DFT results

1. Hg3Zn2S5 (R3m): Stillinger-Weber (force field) polycrystalline shear modulus in the Voigt-Reuss-Hill approximation 27.60 GPa, VRH-averaged elastic modulus E 74.53 GPa, C11 126.1 GPa, C12 63.61 GPa, C13 60.48 GPa, C33 125.7 GPa
2. CsNa₂TaTeSe₃ (Cm): PBEsol mean atomic volume 32.6 Å³ per atom
3. KAu2P (I-42d): MGGAC directionally averaged hole effective mass (harmonic mean) 0.321 m0
4. Fe₃Co₃Pt₂ (Fmmm): PBEsol (remark: without LO-TO splitting) highest optical phonon frequency at Γ 293 cm-1
5. α-tetrathiafulvalene (C₆H₄S₄): rVV10 directionally averaged hole effective mass (harmonic mean) 2.033 m0
6. LiLa₂AuO₂S₂ (P-4m2): PBEsol+D3 compression modulus 83 GPa
7. ScNbMnFe (P4₂/mmc), +4.5% biaxial strain parallel to (001), zero out-of-plane strain: PBEsol+SOC net magnetization 0.17 μB per atom
8. CsRb3Cu2Sn2 (Pm): PBEsol minimum distance from Sn to its nearest neighbors 2.483 angstrom, maximum first-shell bond length around tin 2.497 angstrom
9. La₃Zn₄Si₂ (P-62m): r2SCAN mean atomic volume 22.1 Å³ per atom
10. Co2N (P42/mnm): LDA N(E) within ~0.2 eV of E_F 0.849 states/eV per atom
11. Zn₄PbGeO₈ (C2/m): HSE06 ΔH_f -1.41 eV atom⁻¹
12. HfRh₅ (Cmmm), -1.5% (100) biaxial strain: PET-OMAD-S (machine-learned potential) total energy per atom referenced to zero strain 7.771 meV/atom, mean in-plane stress σ_∥ (positive = tensile) -5.906 GPa
13. C₁₀H₈Br₂Fe (P2₁): PET-OMat-S+D3(BJ) (machine-learned potential) mean atomic volume 11.3 Å³ per atom [expt.: volume = 11.53 Å³/atom (100 K, diffraction)]
14. TaCoNi₂ (Pmmn): PBEsol mean atomic volume 11.8 Å³ per atom
15. pyrite-type SiN₂, +2.4% (001) biaxial strain: SCAN+rVV10 (remark: doubtful) directionally averaged hole effective mass (harmonic mean) 0.706 m0
16. B2 HfRu (Pm-3m), +1.5% uniaxial strain along [111]: r2SCAN lattice constant a 3.231 angstrom, volumetric mass density 13.77 g/cc, mean distance to the closest neighbouring atom 2.786 angstrom, minimum distance from Hf to its nearest neighbors 2.786 angstrom, maximum first-shell bond length around hafnium 2.835 angstrom, mean transverse normal strain -0.470 % [expt.: unstrained HfRu (Pm-3m): a = 3.225 Å (diffraction)]
17. SiTe (Cmc2₁), uniaxial [001] strain of +0.75%: r²SCAN+rVV10 computed direct band gap 0.699 eV
18. MnIrCoAl (P4/nmm), uniaxial [001] strain of +0.8%: r2SCAN net magnetization 1.18 μB per atom
19. TaMo₂ (Fd-3m), constrained to the TaV₂ lattice: MACE-MPA-0 (machine-learned potential) longitudinal wave velocity of the polycrystalline aggregate 6.822 km/s, transverse elastic wave velocity in the polycrystal 2.683 km/s, Debye temperature from elastic wave velocities 366.0 K
20. PdNiInSb (P4mm): rMS-RPBEl N(E) within ~0.2 eV of E_F 0.386 states/eV per atom, mean Fermi velocity ⟨v_F⟩ 5.731 10⁵ m/s
21. Fe₁₃Ni (Amm2), +1.5% (100) biaxial strain: PBEsol (remark: doubtful) lattice constant a 3.855 angstrom, b-axis length 2.457 angstrom, c 30.20 angstrom, volumetric mass density 9.111 g/cc, mean distance to the closest neighbouring atom 2.392 angstrom, minimum distance from Fe to its nearest neighbors 2.379 angstrom
22. D022 TaAl3 (I4/mmm): RPA@r²SCAN ΔH_f -0.36 eV atom⁻¹ [expt.: formation enthalpy = -26.1 kcal/mol (298 K)]
23. CsRbSnI₆ (P4/nmm): PBEsol ΔH_f -1.12 eV atom⁻¹
24. Ba₃TaS₆ (C2/m): MACE-MPA-0 (machine-learned potential) compression modulus 42 GPa